Calculated properties

Formula  Symmetry  System  Functional  Remark  Result  expt.
hexagonal cadmium sulfide  -  -  DFT-PBEsol  -  directional harmonic mean hole mass ⟨1/m<sub>h</sub>*⟩⁻¹ 0.319 m0  hole mass = 0.8 m_e (wurtzite)
SnBrI  -  two-dimensional crystal, lattice fixed to that of PbBrI  DFT-PBE  doubtful  directional harmonic mean hole mass ⟨1/m<sub>h</sub>*⟩⁻¹ 1.953 m0  -
tetragonal PbHfO<sub>3</sub> (lead hafnate)  #99  -  DFT-HSE06  -  computed minimum vertical band gap 3.729 eV  PbHfO3 (perovskite, Pbam): band gap = 3.4 eV (optical measurement)
Hf2S3Se  P3m1  at 4 GPa  DFT (LDA)  doubtful: the gap is so narrow that the bands may be crossed or inverted  computed energy band gap 0.13 eV  -
hexagonal LiAuSe  #194  -  BLYP  without LO-TO splitting  highest optical phonon frequency at Γ 123 1/cm  -
WTe<sub>2</sub> (tungsten ditelluride)  -  two-dimensional crystal, biaxial in-plane strain ε = +1.5%  DFT-PBEsol  -  WF 4.53 eV  -
tetragonal ordered W<sub>0.5</sub>Mo<sub>0.5</sub>O<sub>3</sub>  #85  uniaxial ε_[100] = -2.25%, ε<sub>⊥</sub> = 0  vdW-DF-cx  doubtful: the result may have an error that comes from the set-up or the analysis  effective mass of electrons 0.25 m0  -
cubic barium titanate  -  under 4.5 GPa  DFT-PBEsol  -  computed energy band gap 1.81 eV  BaTiO3 (Pm-3m) at ambient pressure: band gap = 3.41 eV (thermal gap from high-temperature equilibrium conductivity (above 600 C), conductivity minimum vs PO2)
HfZrGe2O8  I-4m2  -3% biaxial strain in the (001) plane  DFT-PBEsol  -  strain-induced change in total energy 26.29 meV per atom; average in-plane normal stress (+ tensile, − compressive) -12.28 GPa  -
orthorhombic platinum silicide  #62  -  DFT-PBE  -  computed energy band gap 0.00 eV  band gap = 0 eV (B31, a metal, no gap)
trigonal BaSrMg<sub>4</sub>P<sub>4</sub>  #164  -  PET-MAD-S 1.6 (machine-learned potential)  -  bulk modulus K 52 GPa  -
orthorhombic GeF<sub>2</sub> (germanium difluoride)  #19  (100) in-plane biaxial strain of -1%  rev-vdW-DF2  -  longest F–neighbour distance in the first coordination sphere 1.922 angstrom; out-of-plane strain normal to (100) 1.634 %  -
ScIn3O6  P-3m1  -  DFT (LDA)  -  computed energy band gap 0.97 eV  -
rhombohedral Li<sub>4</sub>Tl<sub>2</sub>CTe  #166  lattice fixed to that of Li<sub>4</sub>Tl<sub>2</sub>CSe  AM05  -  D(E) averaged from about 0.2 eV below to about 0.2 eV above E<sub>F</sub> 0.256 states/eV per atom  -
trigonal Pt<sub>4</sub>ZrSe<sub>10</sub>  #164  -  DFT-PBE  -  D(E) averaged from about 0.4 eV below to about 0.4 eV above E<sub>F</sub> 0.216 states/eV per atom  -
rhombohedral ordered Mg<sub>0.5</sub>Zn<sub>0.5</sub>O  #166  uniaxial ε_[0001] = +2.4%, ε<sub>⊥</sub> = 0  PBE+D3  -  computed energy band gap 2.38 eV  Mg0.5Zn0.5O (alloy, P63mc): band gap = 4.5 eV (film)